Calculated properties

Compound  Space group  Case  lab value  Method  Remark  Result
CaCdZnS₃  Cm  -  -  MS0  -  energy of formation -1.1 eV/atom
Ni₂AuSn₂  P3m1  under 12 GPa pressure  -  DFT-r2SCAN  -  volume 16 Å³/atom
SiIn  Amm2  -  -  DFT-PBEsol  -  energy of formation 0.3 eV/atom
NbO₂  R3m  -  NbO2 (I41/a): band gap = 0.88 eV  HISS  -  computed band gap 0.0 eV
Hf₂GeSb₃  P-4m2  -  -  DFT-PBEsol  -  volume 22 Å³/atom
A15 Nb₃Au  -  +1% (110) biaxial strain  -  PET-MAD-S 1.6 (machine-learned potential)  -  lowest optical phonon at the zone centre (negative if imaginary) 44.05 cm⁻¹
InBiS₃  Pnma  -  -  DFT-PBEsol  -  bulk modulus 41 GPa
MgAg₂Zn₃  P6/mmm  in the unit cell of MgPd₂Zn₃  -  DFT-HSE06  -  computed band gap 0.0 eV
V₄AuC₂S  P-6m2  -  -  DFT (LDA)  -  density of states within about 0.2 eV of the Fermi level 0.673 states/eV per atom
Hf₂Nb₂Zn  I4/mmm  -  -  PBEsol+DMFT  -  largest lasting moment of a d shell in the paramagnet 0.125 μB; largest instantaneous moment of a d shell 1.736 μB; mass enhancement of the quasiparticles 1.050
BaAgO2  Cmmm  -  -  SG4  -  volume 17 Å³/atom
BaMg4Ge2Si  P4/mmm  -  -  SevenNet-l3i5 (machine-learned potential)  -  lowest optical phonon at the zone centre (negative if imaginary) 70.82 cm⁻¹
SrMg₅P₄  P-3m1  -  -  DFT-r2SCAN  -  elastic constant C13 29.84 GPa; elastic constant C33 111.1 GPa; elastic constant C44 37.71 GPa; Poisson's ratio (Hill average) 0.264; longitudinal speed of sound in a polycrystal 6.477 km/s; transverse speed of sound in a polycrystal 3.668 km/s
monoclinic GaTe  -  uniaxial strain ε = +1.5% along [010]  unstrained GaTe (C2/m): highest zone-centre phonon = 284 cm⁻¹ (Raman scattering)  r2SCAN+D3(BJ)  without LO-TO splitting  top optical phonon 284 cm-1
In₃Ga₂B₂N₇  R3m  -  -  DFT-r2SCAN  doubtful: two programs disagree under PBEsol  energy of formation -0.1 eV/atom
ZrHfNb₂N₄  P3m1  -  -  MACE-MPA-0 (machine-learned potential)  without LO-TO splitting  top optical phonon 621 cm-1